Ba4W3S7 in Fm-3m by hybrid DFT (HSE06) -> computed least direct gap 1.49 eV, computed band gap with spin-orbit coupling 1.46 eV
ZrMg₂Ba₁₂As₈Se₄ in P2, monoclinic by r2SCAN+rVV10 -> density 4.87 g/cm³, energy above competing phases 34 meV/atom, cohesive energy 4.25 eV/atom
Al₃LaC₃ in Pnma, orthorhombic by DFT (r2SCAN) -> density 4.51 g/cm³, energy above competing phases 39 meV/atom, cohesive energy 5.63 eV/atom
AlSbO₄ in I4₁md, tetragonal by hybrid DFT (HSE06) -> computed band gap 3.42 eV
Sn₅Pt₈Th₁₀ in I4/mcm, tetragonal by DFT (r2SCAN) -> formation energy -1.12 eV/atom
Ir₂Fe₂Mg in P4/nmm, tetragonal by DFT (r2SCAN) -> largest atomic moment 3.41 μB, magnetisation 1.30 T, size of the spin polarisation at Fermi level 29 %, lead of parallel spins over the best other order 8 meV per magnetic atom
Li2LaAlO4 in P3121 by hybrid DFT (HSE06) -> computed least direct gap 5.57 eV, density 4.46 g/cm³
half-Heusler SnAuMg in F-43m, cubic by DFT (r2SCAN) -> shear modulus 30 GPa, Young's modulus 80 GPa
MoZnTeO₆ in P2₁2₁2, orthorhombic by r2SCAN+rVV10 -> volume 12.9 Å³/atom; vs expt.: volume 13.16 Å³/atom (293 K, diffraction)
NiB (010) surface in Cmcm, orthorhombic, slab: large by DFT (r2SCAN) -> adsorption energy of H by r2SCAN -0.06 eV, adsorption energy of S by r2SCAN -0.96 eV, adsorption energy of H less that of S by r2SCAN 0.90 eV
Al₂Mg₂SrN₄ in P4/m, tetragonal by DD-r2SCANH with spin-orbit coupling -> computed band gap 4.41 eV
Ti8CN4 in P-4m2 by DFT (r2SCAN) -> bulk modulus 215 GPa